Simulation summary

With HSE06, we obtain for Ir3Zn (P4/mmm, #123) a volume of 14.0 Å³/atom. Calculations on CsTlTiF6 (P312) with PBEsol yield a lowest optical phonon at the zone centre (negative if imaginary) of -33.17 cm⁻¹, a mean electronic relative permittivity of 2.364 and a long-wavelength refractive index (mean over directions) of 1.538. Calculations on HfNbMo6 (P4/mmm, #123) with PBEsol yield a theoretical band gap of 0.00 eV. With PET-MAD-S 1.6 (machine-learned potential), we obtain for Sn3Si6C (Cm) a bulk modulus of 79 GPa. With r²SCAN, we obtain for ZrPtNiZn (Imm2, #44) a theoretical band gap of 0.00 eV. With PBEsol, we obtain for CsH2I (Pmmn, #59) (remark: without LO-TO splitting) a top optical phonon of 4062 cm-1. With HSE06, we obtain for Cs2LiInCl6 (P-3m1, #164) (+1.5% uniaxial strain along [1-100], other dimensions held) a mean distance to the nearest neighbour of 2.770 Å, a shortest distance from Cl to its first shell of neighbours of 2.523 Å and a longest distance from Cl to its first shell of neighbours of 2.595 Å. With r²SCAN, we obtain for CaCuO2 (P4/mmm, #123) (-0.75% uniaxial strain along [110]) (remark: without LO-TO splitting) a top optical phonon of 612 cm-1. Measurements on CaCuO2 (infinite-layer, P4/mmm) find a highest zone-centre phonon of 573 cm⁻¹ (film, 300 K, infrared reflectivity). Calculations on YAuGa (P63/mmc, #194) with SCAN yield a volume of 20.4 Å³/atom. Calculations on SrMg3La2 (P4/mmm) with MACE-MPA-0 (machine-learned potential) (remark: without LO-TO splitting) yield a top optical phonon of 194 cm-1. Calculations on CsCl-type KH (Pm-3m, #221) (+1.2% biaxial strain in the (001) plane) with r2SCAN+D4 yield a theoretical smallest direct gap of 4.137 eV. With DD-RSH-CAM, we obtain for LuInB2O6 (R-3, #148) a theoretical smallest direct gap of 8.120 eV.